Formula  Space group  Case  Theory  Remark  Result  experimental value
rhombohedral Ge2SeTe  R3m  +2% equibiaxial strain in (0001)  LDA (VWN)  -  calculated band-gap energy 0.50 eV  -
hexagonal Ca4N2ClI  P-6m2  under 4 GPa  PBEsol  without LO-TO splitting  highest optical phonon frequency at Γ 512 1/cm  -
rhombohedral NaFe2IO6  R3  -  PBEsol  -  calculated lowest direct bandgap 0.899 eV  -
Sr2AuO2Br  R-3m  -  SG4  -  calculated band-gap energy 2.55 eV  -
tetragonal copper(I) gallium oxide (CuGaO2)  I-42d  -  LDA  doubtful: it includes the strain energy of another functional's geometry  E − E(P63/mmc) 178.5 meV atom⁻¹  -
hexagonal HfAuAl  P-6m2  -  rev-vdW-DF2  without LO-TO splitting  highest optical phonon frequency at Γ 336 1/cm  -
B2 potassium hydride  -  -1.2% equibiaxial strain in (001)  PBEsol  -  volume 18.1 A^3/atom  unstrained KH (Fm-3m): volume = 23.15 Å³/atom (diffraction)
cubic Sc7In  Fm-3m  -  PBEsol  -  volume 23.1 A^3/atom  -
trigonal Zn6S3SeTe2  P3m1  -  GW (G0W0 from r2SCAN)  -  calculated band-gap energy 1.43 eV  -
MgCdCu  P4/nmm  -  AM05  -  volume 17.0 A^3/atom  -
MgAuAs  P63mc  -  PBEsol  -  softest optical mode frequency at q = 0 (negative if unstable) 47.20 1/cm  -
tetragonal AlGaSe5  I-4  -  HSE12s  -  calculated lowest direct bandgap 2.485 eV  -
SrLaCu  Cmcm  -  MACE-MPA-0 (machine-learned potential)  doubtful: it relaxed to a cell whose proportions differ from the given one's by over 8%  formation energy from the elements -0.09 eV/atom  -
TiMo2TaSi4  Pmm2  -  HSE06  -  DOS within ~0.2 eV of EF 0.320 states/eV per atom  -
C54 titanium digermanide  -  -  r2SCAN  -  maximum first-shell bond length around germanium 2.913 Å  -
monoclinic indium orthoniobate (InNbO4)  C2/m  -  r2SCAN+D3(BJ)-ATM  doubtful: it includes the strain energy of another functional's geometry  formation energy from the elements -2.48 eV/atom  -